{"formula": "hexagonal gallium nitride", "xc": "PET-OMAD-S (machine-learned potential)", "volume [Å³ per atom]": 11, "measured": "volume 11.52 Å³/atom (diffraction)"}
{"formula": "zinc-blende copper(I) chloride", "sg": "F-43m", "xc": "PET-OMAD-S+D3(BJ) (machine-learned potential)", "shear modulus (Hill average) [GPa]": 6.96, "Young's modulus (Hill average) [GPa]": 20.20, "elastic constant C11 [GPa]": 74.72, "elastic constant C12 [GPa]": 67.49, "elastic constant C44 [GPa]": 10.76, "Poisson's ratio (Hill average)": 0.452, "measured": "shear modulus 8.9 GPa, Young's modulus 24.8 GPa, C11 47 GPa (sphalerite, 300 K), C12 36.2 GPa (sphalerite, 300 K), C44 13.6 GPa (cubic, single crystal, 298 K), Poisson's ratio 0.396 (zincblende, Hill average from single-crystal stiffnesses, ultrasonic pulse)"}
{"formula": "spinel magnesium indium oxide", "xc": "HSE06@PBE", "calculated band gap [eV]": 3.5}
{"formula": "Hf2TiSe6", "sg": "C2/m", "case": "2D form, 1L", "xc": "PBE+D3(BJ)", "formation energy [eV per atom]": -1.1}
{"formula": "WMo2S6", "sg": "Cm", "case": "sheet, 1 layer", "xc": "HSE", "calculated smallest direct gap [eV]": 2.203}
{"formula": "InGaSeTe", "case": "Pb substituting for Ga in a sheet, sublattice concentration 1/9", "xc": "GGA-PBEsol", "remark": "doubtful", "net spin moment of the cell [μB]": 0.500, "largest spin moment on one atom [μB]": 0.050}
{"formula": "Ga6Te3SeS2", "case": "2D form", "xc": "GGA-PBE", "formation energy [eV per atom]": -0.4}
{"formula": "GeSiO4(001) surface", "sg": "P21/c", "case": "4.7 Å thick film", "xc": "r²SCAN", "electron affinity [eV]": 3.8}
{"formula": "wurtzite magnesium telluride(10-10) surface", "case": "11.9 Å thick film", "xc": "HSE06@PBE", "calculated smallest direct gap [eV]": 3.293, "measured": "bulk MgTe (β, wurtzite, P63mc): band gap 3.49 eV (direct)"}
{"formula": "In2GaAl3As6(100) surface", "sg": "C2/m", "case": "6.8 Å thick film", "xc": "vdW-DF", "density of states within about 0.2 eV of the Fermi level [states/eV per atom]": 0.240}
{"formula": "dinickel silicide (Ni2Si)", "sg": "Fm-3m", "case": "(110) surface plane, 5.6 Å thick film", "xc": "GGA-PBE", "work function [eV]": 4.7, "measured": "Ni2Si (Pnma): work function 4.94 eV"}
{"formula": "antiferrodistortive strontium titanate(100) surface", "case": "5.5 Å thick film", "xc": "GGA-PBE", "remark": "doubtful: it includes the strain energy of another functional's geometry", "surface energy [J/m²]": 0.8}
{"formula": "Nb3N5", "sg": "Cmcm", "xc": "PET-OMAD-S (machine-learned potential)", "formation energy [eV per atom]": -1.0}
{"formula": "BiF3", "sg": "Pm-3m", "xc": "GGA-PBE", "volume [Å³ per atom]": 24, "measured": "BiF3 (Fm-3m): volume 12.10 Å³/atom (295 K, diffraction)"}
{"formula": "NbSnS2Se2", "sg": "P3m1", "case": "Fe substituting for Nb, sublattice concentration 1/4", "xc": "MACE-MPA-0 (machine-learned potential)", "remark": "doubtful: it includes the strain energy of another functional's geometry", "substitution energy [eV]": 1.9}
{"formula": "Al3NPSb", "sg": "Cm", "xc": "r²SCAN", "density of states within about 0.4 eV of the Fermi level [states/eV per atom]": 0.126}
{"formula": "MnCo3Si4", "sg": "R3", "xc": "GGA-PBEsol", "density of states within about 0.4 eV of the Fermi level [states/eV per atom]": 0.663, "spin polarisation near the Fermi level [%]": -22.60, "largest spin moment on one atom [μB]": 0.586}
{"formula": "SnPt3S2Se6", "case": "2D form", "xc": "TPSS", "remark": "doubtful: it includes the strain energy of another functional's geometry", "formation energy [eV per atom]": -0.4}
{"formula": "PdCd3", "sg": "Pm-3m", "case": "Pt substituting for Pd, 1 in 8", "xc": "r²SCAN", "density of states within about 0.4 eV of the Fermi level [states/eV per atom]": 0.309}
{"formula": "CaFeCoAs2", "sg": "I-4m2", "case": "(100) surface, 3.9 Å film", "xc": "GGA-PBE", "remark": "doubtful", "mean distance to the nearest neighbour [Å]": 2.405, "distance between the film's outermost nuclei [Å]": 3.128, "shortest distance between two atoms [Å]": 2.293}
{"formula": "In4AlP3Sb2", "sg": "Cm", "case": "(010) surface, 8.5 Å film", "xc": "r2SCAN+D3(BJ)-ATM", "electron affinity [eV]": 3.9}
{"formula": "TiW4", "sg": "R-3m", "xc": "PET-OMat-S (machine-learned potential)", "lowest optical phonon at the zone centre (negative if imaginary) [cm⁻¹]": 152.5}
{"formula": "In7AlN8", "sg": "Cm", "case": "neutral N vacancy defect (site 1 of 6), 32-atom supercell", "xc": "GGA-PBEsol", "calculated widest gap near the Fermi level [eV]": 0.839, "calculated gap between filled and empty levels [eV]": 0.000}
{"formula": "PbCdSeTe(11-20) surface", "sg": "R3m", "case": "8.7 Å thick film", "xc": "GGA-PBE", "ionization potential [eV]": 5.1}
{"formula": "Al2NP", "sg": "R-3m", "case": "(11-20) surface, 9.4 Å film", "xc": "GGA-PBEsol", "calculated band gap [eV]": 0.0}
{"formula": "rock-salt tin telluride", "xc": "GGA-PBEsol", "lattice constant a [Å]": 6.292, "density [g/cm³]": 6.569, "mean distance to the nearest neighbour [Å]": 3.146, "mean distance from Sn to its 6 nearest neighbours [Å]": 3.146, "measured": "a = 6.313 Å (fcc, 298 K), density 6.45 g/cm³ (cubic)"}
{"formula": "zeta-Nb4C3", "case": "N substituting for C (site 2 of 2), sublattice concentration 1/12", "xc": "GGA-PBEsol", "substitution energy [eV]": -1.4}
{"formula": "Al4AsP3", "sg": "Pm-3m", "xc": "PET-OMat-S (machine-learned potential)", "transverse speed of sound in a polycrystal [km/s]": 3.712, "elastic Debye temperature [K]": 479.0}
{"formula": "rock-salt aluminum nitride", "case": "Mg substituting for Al, sublattice concentration 1/16", "xc": "GGA-PBEsol", "calculated widest gap near the Fermi level [eV]": 4.392, "calculated gap between filled and empty levels [eV]": 0.000, "measured": "undoped AlN (hexagonal, P63mc): band gap 6.0 eV"}
{"formula": "CsMn2P2", "sg": "I4/mmm", "case": "(101) surface, 11.1 Å film", "xc": "GGA-PBE", "surface energy [J/m²]": 0.8}
{"formula": "TiTaGe2", "sg": "Amm2", "xc": "PET-OMat-S (machine-learned potential)", "remark": "doubtful", "shear modulus (Hill average) [GPa]": 37.76, "Young's modulus (Hill average) [GPa]": 103.9, "Poisson's ratio (Hill average)": 0.375, "longitudinal speed of sound in a polycrystal [km/s]": 4.517, "transverse speed of sound in a polycrystal [km/s]": 2.018, "elastic Debye temperature [K]": 264.9}
{"formula": "ferroelectric lithium tantalate", "case": "neutral O vacancy defect, 40-atom supercell", "xc": "HSE06@PBE", "calculated widest gap near the Fermi level [eV]": 3.941, "calculated gap between filled and empty levels [eV]": 1.286, "measured": "undoped LiTaO3 (R3c): band gap 4.7 eV"}